LaOsSi3 (I4mm); r²SCAN; volume 18.4 Å³/atom
rhombohedral AlGa2In2P5 (R3m); r2SCAN+D3(BJ)+SOC; volume 22.1 Å³/atom
monoclinic Sc2SiGeO7 (Cm), -2.25% (001) biaxial strain; r²SCAN; volume 11.7 Å³/atom
Li2Hg2PSb (R3m), -1.5% uniaxial strain along [1-100]; HSE06; volume 21.7 Å³/atom
tetragonal Ag2BrI (P42cm); r2SCAN+D3(BJ); volume 31.1 Å³/atom
trigonal Sn2CuNiCo (P3m1), -1% (11-20) biaxial strain; r²SCAN; volume 15.4 Å³/atom
ilmenite-type SnCdO3; r²SCAN; volume 13.1 Å³/atom
MnP-type NiGe; SevenNet-0 (machine-learned potential); volume 13.6 Å³/atom [lab value: volume 13.40 Å³/atom (diffraction)]
orthorhombic Ge3Pb3C2 (Pmm2); HISS; volume 21.1 Å³/atom
tetragonal SrLiNaSiO4 (I-4), -3% (001) biaxial strain; vdW-DF2; volume 12.5 Å³/atom
Ca2SnI6 (C2/m); rVV10; volume 40.8 Å³/atom
monoclinic PdKNa2Cl5F (Cm); HSE06; volume 24.5 Å³/atom